DFT results

PBEsol run on BaCrSb2 (I4/mmm), +1.6% [001] uniaxial strain finished: lattice constant a = 4.300 Å, c = 25.03 Å, volumetric mass density = 6.211 g cm⁻³, average nearest-neighbour interatomic distance = 2.986 Å, shortest Sb–neighbor distance in the first coordination shell = 2.703 Å, longest Sb–neighbour distance in the first coordination sphere = 3.041 Å
PBEsol run on Zr2N2O (I4/mmm), 3 GPa finished: lattice constant a = 3.961 Å, c = 10.99 Å, volumetric mass density = 4.364 g cm⁻³, average nearest-neighbour interatomic distance = 2.023 Å, shortest N–neighbor distance in the first coordination shell = 2.135 Å, longest N–neighbour distance in the first coordination sphere = 2.135 Å
PBE run on Ni2SeS (P-6m2), +1% [1-100] uniaxial strain finished: lattice constant a = 3.591 Å, c = 5.230 Å, volumetric mass density = 6.548 g cm⁻³, average nearest-neighbour interatomic distance = 2.421 Å, shortest S–neighbor distance in the first coordination shell = 2.406 Å, longest S–neighbour distance in the first coordination sphere = 2.438 Å
PBE run on Nd6NiGe2S14 (P3) finished: lattice constant a = 10.17 Å, c = 5.806 Å
r²SCAN run on In6PAs4Sb (Pm), -1% biaxial strain in the (001) plane finished: lattice constant a = 7.460 Å, length of lattice vector b = 4.305 Å, c = 10.72 Å, volumetric mass density = 5.505 g cm⁻³, average nearest-neighbour interatomic distance = 2.620 Å, shortest As–neighbor distance in the first coordination shell = 2.601 Å
PBE run on GaBNP (P3m1) finished: lattice constant a = 3.209 Å, c = 5.393 Å, volumetric mass density = 4.333 g cm⁻³, average nearest-neighbour interatomic distance = 1.786 Å, shortest B–neighbor distance in the first coordination shell = 1.584 Å, longest B–neighbour distance in the first coordination sphere = 1.584 Å
r2SCAN+rVV10 run on CuSn3O4 (P4mm), 1.5 GPa finished: lattice constant a = 3.790 Å, c = 8.699 Å, volumetric mass density = 6.427 g cm⁻³, average nearest-neighbour interatomic distance = 2.108 Å, shortest O–neighbor distance in the first coordination shell = 1.931 Å, longest O–neighbour distance in the first coordination sphere = 2.227 Å
PBE run on NbTi3O8 (C2/m) finished: lattice constant a = 9.413 Å, length of lattice vector b = 5.985 Å, c = 4.706 Å, volumetric mass density = 4.566 g cm⁻³, average nearest-neighbour interatomic distance = 1.985 Å, cell angle beta (conventional cell) = 90.49 deg
r²SCAN run on stannite Cu2CdSnS4 (I-42m), -2.4% biaxial strain in the (001) plane finished: lattice constant a = 5.451 Å, c = 11.23 Å, volumetric mass density = 4.843 g cm⁻³, average nearest-neighbour interatomic distance = 2.342 Å, shortest Sn–neighbor distance in the first coordination shell = 2.432 Å, longest Sn–neighbour distance in the first coordination sphere = 2.432 Å; vs experiment: unstrained Cu2CdSnS4 (tetragonal, I-42m): a = 5.586 Å, density 4.77 g/cm³ (X-ray density)
PBE+D3(BJ) run on VSnS4 (P2/m), +1.6% uniaxial strain along [001] finished: lattice constant a = 5.385 Å, length of lattice vector b = 3.429 Å, c = 6.369 Å, volumetric mass density = 4.207 g cm⁻³, average nearest-neighbour interatomic distance = 2.412 Å, shortest V–neighbor distance in the first coordination shell = 2.375 Å
PBEsol run on PtSn4 (Ccce), under biaxial strain of -1% in the (001) plane finished: lattice constant a = 6.361 Å, length of lattice vector b = 11.25 Å, c = 6.465 Å, volumetric mass density = 9.618 g cm⁻³, average nearest-neighbour interatomic distance = 2.782 Å, shortest Sn–neighbor distance in the first coordination shell = 2.782 Å; vs experiment: PtSn4 (Ccce): a = 6.426, b = 11.381, c = 6.397 Å (diffraction, on the paper's own axes)
LDA run on potassium telluride (Fm-3m) finished: lattice constant a = 7.897 Å, volumetric mass density = 2.775 g cm⁻³, average nearest-neighbour interatomic distance = 3.420 Å, shortest K–neighbor distance in the first coordination shell = 3.420 Å, longest K–neighbour distance in the first coordination sphere = 3.420 Å; vs experiment: a = 8.168 Å (antifluorite), density 2.52 g/cm³ (fluorite, pycnometric)
PBE+D3(BJ) run on In8Te2Se3S3 (P3m1), +0.8% [1-100] uniaxial strain finished: lattice constant a = 4.074 Å, c = 33.32 Å, volumetric mass density = 5.250 g cm⁻³, average nearest-neighbour interatomic distance = 2.666 Å, shortest Se–neighbor distance in the first coordination shell = 2.666 Å, longest Se–neighbour distance in the first coordination sphere = 2.674 Å
LDA run on Pb2CGe (P3m1), 8 GPa finished: lattice constant a = 3.472 Å, c = 15.72 Å, volumetric mass density = 10.10 g cm⁻³, average nearest-neighbour interatomic distance = 2.409 Å, first-shell ⟨d⟩ at the Pb site = 2.419 Å
r²SCAN run on pyrite-type platinum diantimonide finished: lattice constant a = 6.503 Å, volumetric mass density = 10.59 g cm⁻³, average nearest-neighbour interatomic distance = 2.697 Å; vs experiment: a = 6.428 Å, density 10.964 g/cm³ (300 K)
PBE run on chalcopyrite copper gallium diselenide, under biaxial strain of +1% in the (001) plane finished: lattice constant a = 5.729 Å, c = 11.13 Å, volumetric mass density = 5.293 g cm⁻³, average nearest-neighbour interatomic distance = 2.448 Å, shortest Se–neighbor distance in the first coordination shell = 2.439 Å, longest Se–neighbour distance in the first coordination sphere = 2.476 Å; vs experiment: unstrained CuGaSe2 (chalcopyrite, I-42d): a = 5.6 Å (X-ray diffraction), density 5.57 g/cm³ (X-ray density, X-ray diffraction)